First-principles data

alpha-tin selenide (space group Pnma, #62) by optB86b-vdW -> enthalpy of formation -0.49 eV/atom [lab value: formation enthalpy -88.7 kJ/mol, or -0.46 eV/atom (298.15 K)]
MoS2Te2W (space group Cm, #8) by vdW-DF2 -> theoretical bandgap 0.60 eV
Ga3InTe4 (space group P3m1, #156) by PBE+D3 -> theoretical energy separation between the highest filled and lowest empty states 0.197 eV
Nb3MoS3Se2Te3 (space group Pm) by PBE+D3(BJ) -> volumetric mass density 6.585 g cm⁻³, mean nearest-neighbour distance 2.545 Å, cell parameter a 5.921 Å, unit cell dimension b 3.296 Å, lattice parameter c 13.16 Å, conventional unit-cell parameter β 96.71 degrees
AgCuI2 (space group P-4m2, #115) by MACE-MPA-0 (machine-learned potential) -> bulk modulus B0 32 GPa
silver nitrite (AgNO2) (space group Imm2, #44) by rev-vdW-DF2 -> mean atomic volume 13.4 Å^3/atom [lab value: volume 14.10 Å³/atom (diffraction)]
BrCl3H8Li4O4 (space group Pm, #6) by PBEsol -> static dielectric constant 9.7
Al2In3P5 (space group Imm2, #44) by LDA -> directionally averaged hole effective mass (harmonic mean) 0.384 m0
rutile TiO2 (space group P42/mnm), (100) surface, 9.2 Å film by r2SCAN+rVV10 (remark: doubtful: it includes the strain energy of another functional's geometry) -> surface energy per unit area 1.19 J/m^2 [lab value: TiO2 (rutile, P42/mnm): mean surface energy 2.2 J/m² (surface enthalpy)]
MgO2Zn (space group R-3m, #166), neutral point defect V_O, 28-atom simulation cell, with respect to the elemental phases by PBE -> formation energy 4.90 eV
CdNa2Se4Sn (010) (space group C2/m, #12), 6.0 Å thick film by PBEsol -> E_vac − E_CBM 3.83 eV
AgLiS (space group Cmcm), (100) surface, 9.0 Å film by PBE (remark: doubtful: it includes the strain energy of another functional's geometry) -> surface energy per unit area 0.35 J/m^2
Cl4MgZn (space group C2/m, #12) by PBE+D3(BJ) -> cell parameter a 11.87 Å, unit cell dimension b 3.584 Å, lattice parameter c 6.199 Å, volumetric mass density 2.961 g cm⁻³, mean nearest-neighbour distance 2.478 Å, conventional unit-cell parameter β 100.0 degrees
HfN5Zr4 (001) (space group I4/m, #87), 9.1 Å thick film by PBEsol (remark: doubtful) -> density of states within about 0.2 eV of the Fermi energy 0.429 states/eV per atom
Cl8Li2MnNa4 (space group I4/mmm, #139), point defect Se_Cl (next to 2 Li and 4 Na), 1-in-16 replacement by r2SCAN (remark: doubtful: the moment doesn't fit the electron count, so bands are partly filled on this k-mesh) -> total magnetization of the cell 10.75 μB, maximum spin magnetic moment on a single atom 4.414 μB
boron subphosphide (B6P) (space group R-3m, #166), neutral point defect V_B (next to 5 B and 1 P), 28-atom supercell, P-rich conditions by r2SCAN (remark: doubtful: it includes the strain energy of another functional's geometry) -> formation energy 4.82 eV
As4Cd3Li4Zn (space group P-43m, #215) by PET-OMAD-S (machine-learned potential) -> bulk modulus B0 52 GPa
CGe2Si3 (11-20) (space group P3m1, #156), 5.5 Å thick film by PET-MAD-S 1.6 (machine-learned potential) -> surface energy per unit area 0.89 J/m^2
gallium(II) sulfide (GaS) (space group R-3m, #166), two-dimensional crystal, 4L by SevenNet-l3i5+D3(BJ) (machine-learned potential) -> cleavage energy 0.31 J/m^2
ReMoO6 (space group P4mm), Ta substituting for Mo, 1 in 4 by RPBE -> density of states within about 0.4 eV of the Fermi energy 0.153 states/eV per atom
aluminum nitride (AlN) (space group R-3m, #166), neutral point defect V_Al, N-rich chemical potentials, 32 atoms per supercell, biaxial ε∥ = +0.8% in (111) by PBE+D3(BJ) (remark: doubtful: it includes the strain energy of another functional's geometry) -> formation energy 5.36 eV
HfSe2Te2Ti (space group Pm, #6), two-dimensional crystal, thickness 1 layer by LDA (remark: doubtful) -> work function Φ 5.20 eV
Al3As3In3P2Sb (10-10) (space group P31m, #157), 18.6 Å thick film by PBEsol -> mean nearest-neighbour distance 2.465 Å, film thickness measured between the outermost atomic centers 17.52 Å, shortest nearest-neighbor distance 2.311 Å
Bi3SbTe6, two-dimensional crystal by PBE -> E_vac − E_CBM 4.46 eV